compound	symmetry	case	expt.	theory	remark	result
Sc4Ga2O	I4/mmm	(100) surface, 8.4 Å film	-	r2SCAN	-	surface energy 1.45 J/m2
monoclinic K$_{6}$Cd$_{6}$OCl$_{17}$	C2, #5	-	-	LDA	-	largest spin moment on one atom 0.629 μB
tetragonal YRh$_{2}$B$_{2}$C(1 0 0) surface	I4/mmm, #139	9.4 Å film	-	LDA	-	density of states within about 0.2 eV of the Fermi level 0.315 states/eV per atom
monoclinic copper(II) chromate	C2/c, #15	neutral copper monovacancy, 36-atom cell	-	r2SCAN	doubtful: the average over energy may be far from the value at the Fermi level itself, and can even change the other way	density of states within about 0.4 eV of the Fermi level 0.239 states/eV per atom
tetragonal In$_{2}$ScAg$_{2}$Pd intermetallic	I4/mmm, #139	-	-	OFR2	doubtful: it includes the strain energy of another functional's geometry	energy of mixing from In2ScPd3 and In2ScAg3 in the P4/mmm structure -16.34 meV/atom
tetragonal titanium niobium germanide TiNb$_{4}$Ge$_{3}$(1 0 1) surface	I4/mcm, #140	11.2 Å film	-	r²SCAN+SOC	-	work function 4.09 eV
tetragonal PrZnSbO	P4/nmm, #129	-	-	HSE06+SOC	-	calculated band gap 0.54 eV
trigonal ordered Cs$_{0.5}$K$_{0.5}$CdP	P$\bar{3}$m1, #164	neutral cesium monovacancy, 24-atom cell, from the pure elements	-	TM	doubtful: it includes the strain energy of another functional's geometry	defect formation energy 2.10 eV
monoclinic Sr$_{2}$PdTeO$_{6}$	C2/m, #12	-	-	r²SCAN+D3(BJ)	-	mean electronic relative permittivity 4.490; long-wavelength refractive index (mean over directions) 2.119
CaMgZn2Al2	P-3m1	-	-	mBEEF	-	density of states within about 0.4 eV of the Fermi level 0.366 states/eV per atom
orthorhombic Pb$_{4}$CdTe$_{2}$S$_{3}$	Immm, #71	-	-	SCAN	-	calculated band gap 0.55 eV
tetragonal In$_{2}$Ga$_{2}$BAs$_{5}$(1 0 0) surface	I$\bar{4}$m2, #119	5.9 Å film	-	TASK	doubtful	work function 4.69 eV
Ca2Mg5Y	I4/mmm	(100) surface, 10.7 Å film	-	r2SCAN	-	surface energy 0.74 J/m2
Pd5AgZn4	P4/mmm	neutral Zn-on-Pd antisite (13-fold site), 40-atom cell	-	r2SCAN	-	mean outward shift of the defect site's first shell of neighbours 0.007 Å; largest shift of a host atom 0.022 Å
wurtzite mercury selenide	P6$_{3}$mc, #186	-	HgSe (F-43m): volume = 28.15 Å³/atom (diffraction)	vdW-DF2	-	volume 31.9 Å³/atom
gray arsenic	-	free-standing 2D crystal, 3 layers	-	r²SCAN+D3(BJ)	doubtful	height between the outermost atoms 9.149 Å
SrH4N2	I41/amd	(001) surface, 5.5 Å film	-	HSE06	-	calculated smallest direct gap 3.397 eV
tetragonal GdZnAsO(1 0 0) surface	P4/nmm, #129	7.9 Å film	-	LDA+U	doubtful: it includes the strain energy of another functional's geometry	surface energy 1.11 J/m2
Au9Sn	C2/m	(010) surface, 6.2 Å film	-	PBEsol	-	surface energy 1.04 J/m2
hexagonal BaGeAs	P$\bar{6}$m2, #187	-	-	PBEsol	-	bulk modulus 45 GPa
monoclinic ordered Mg$_{0.5}$Cd$_{0.5}$Se$_{0.25}$Te$_{0.75}$	Pm, #6	-	-	HSE06	-	mean electron mass 0.16 m_e
tetragonal MgNbZn$_{2}$ intermetallic	P4/mmm, #123	-	-	r2SCAN	-	density of states within about 0.4 eV of the Fermi level 0.315 states/eV per atom
cubic Rh$_{2}$CuAl intermetallic	Fm$\bar{3}$m, #225	(1 1 0) surface, 6.3 Å film	-	r²SCAN+D3(BJ)	-	surface energy 2.55 J/m2
YScPd	P31m	neutral Sc vacancy, 27-atom cell	-	r²SCAN+D3(BJ)-ATM	-	density of states within about 0.4 eV of the Fermi level 1.012 states/eV per atom
Al4Te3S	Pm-3m	-	-	RPA@r²SCAN	-	energy of formation -0.34 eV/atom
NaAlSe2	C2/c	Sb substituting for Se, 1 in 16	-	r2SCAN	-	net spin moment of the cell 0.999 μB; largest spin moment on one atom 0.303 μB
orthorhombic MgNiIn intermetallic	Pnma, #62	(1 0 0) surface, 8.5 Å film	-	HSE12s+SOC	-	work function 4.08 eV
rhombohedral lanthanum yttrium aluminum oxide La$_{2}$YAlO$_{6}$	R$\bar{3}$, #148	lutetium substitutional on yttrium, 1 in 4	-	r2SCAN	-	calculated widest gap near the Fermi level 4.795 eV; calculated gap between filled and empty levels 4.795 eV
hexagonal barium platinum telluride BaPtTe(11$\bar{2}$0) surface	P6$_{3}$/mmc, #194	4.6 Å film	-	MGGAC	-	electron affinity 2.73 eV
monoclinic barium silver nitride Ba$_{4}$Ag$_{2}$N(0 1 0) surface	P2$_{1}$/m, #11	7.7 Å film	-	MS-PBEl	-	calculated band gap 0.00 eV
orthorhombic ordered Sn$_{0.375}$Ge$_{0.25}$Si$_{0.375}$	Pmm2, #25	neutral antisite tin on the germanium sublattice (site 1 of 2), 32-atom cell, from the pure elements	-	AM05	doubtful: it includes the strain energy of another functional's geometry	defect formation energy 0.11 eV
monoclinic indium gallium aluminum phosphide In$_{3}$GaAl$_{2}$P$_{6}$	Pm, #6	neutral phosphorus monovacancy (site 6 of 6), 24-atom cell, from the pure elements	-	revTPSS	doubtful: it includes the strain energy of another functional's geometry	defect formation energy 3.43 eV